{"compound": "monoclinic YNi2B2", "space_group": "C2/c", "method": "DFT (PBE)", "formation energy [eV/atom]": -0.57}
{"compound": "hexagonal K2CuZnSb2", "space_group": "P-6m2", "method": "r2SCAN+rVV10", "formation energy [eV/atom]": -0.36}
{"compound": "monoclinic PtSi2P2", "space_group": "P21/c", "method": "HSEsol", "formation energy [eV/atom]": -0.47}
{"compound": "triclinic Cd13Sb10", "space_group": "P-1", "method": "r2SCAN+rVV10", "formation energy [eV/atom]": -0.06}
{"compound": "TaSbIF7", "space_group": "P-1", "system": "no spin", "method": "r2SCAN+rVV10", "formation energy [eV/atom]": -2.78}
{"compound": "MgAl2H8", "space_group": "C2", "system": "no spin", "expt.": "MgAl2H8 (P-3m1): formation enthalpy = -70.6 kJ/mol, or -0.0665 eV per atom (at 298.15 K)", "method": "vdW-DF-cx", "formation energy [eV/atom]": -0.01}
{"compound": "tetragonal NiHg2", "space_group": "P4/mmm", "method": "r2SCAN meta-GGA", "formation energy [eV/atom]": 0.07}
{"compound": "tetragonal Na3BN2", "space_group": "P42/mnm", "method": "DFT (PBE)", "formation energy [eV/atom]": -0.47}
{"compound": "NaLaOsH6", "space_group": "F-43m", "method": "r2SCAN meta-GGA", "formation energy [eV/atom]": -0.59}
{"compound": "tetragonal FeGeP2", "space_group": "I-42d", "method": "r2SCAN meta-GGA", "formation energy [eV/atom]": -0.07}
{"compound": "ε-ZrH2", "expt.": "formation enthalpy = -166.1 kJ/mol (298 K)", "method": "r2SCAN meta-GGA", "formation energy [eV/atom]": -0.63}
{"compound": "rhombohedral Rb2La3AsS4", "space_group": "R-3m", "method": "r2SCAN+rVV10", "formation energy [eV/atom]": -2.12}
{"compound": "tetragonal KCoF3", "space_group": "I4/mcm", "method": "r2SCAN meta-GGA", "formation energy [eV/atom]": -2.60}
{"compound": "tetragonal K2Ag(CN)2", "space_group": "I4/mmm", "method": "r2SCAN meta-GGA", "formation energy [eV/atom]": -0.14}
{"compound": "hexagonal TiNi3Rh3B3", "space_group": "P63mc", "method": "r2SCAN meta-GGA", "formation energy [eV/atom]": -0.47}
{"compound": "Nb3Co10Al8Ge3", "space_group": "P-4m2", "method": "r2SCAN meta-GGA", "formation energy [eV/atom]": -0.45}
{"compound": "tetragonal Ar2P2S5", "space_group": "I-4", "method": "r2SCAN+rVV10", "formation energy [eV/atom]": -0.17}
{"compound": "Ir4ZnB3", "space_group": "Pmmm", "method": "DFT (PBE)", "formation energy [eV/atom]": -0.26}
{"compound": "hexagonal Ti6BAs2", "space_group": "P-62m", "method": "r2SCAN meta-GGA", "formation energy [eV/atom]": -0.88}
{"compound": "tetragonal BaY2PtO5", "space_group": "P4/mbm", "method": "r2SCAN meta-GGA", "formation energy [eV/atom]": -2.96}
{"compound": "triclinic EuH4B2O2", "space_group": "P1", "method": "r2SCAN meta-GGA", "formation energy [eV/atom]": -1.30}
{"compound": "Rb2NaAu3Bi2", "space_group": "P21/m", "method": "r2SCAN+rVV10", "formation energy [eV/atom]": -0.37}
{"compound": "KOH·2H2O", "space_group": "Pmm2", "expt.": "KOH(H2O)2 (phase not stated): formation enthalpy = -251.2 kcal/mol, or -1.21 eV/atom (298.15 K)", "method": "r2SCAN meta-GGA", "formation energy [eV/atom]": -1.18}
{"compound": "hexagonal LiTiMnH6", "space_group": "P63mc", "system": "spin-paired calculation", "method": "r2SCAN meta-GGA", "formation energy [eV/atom]": -0.27}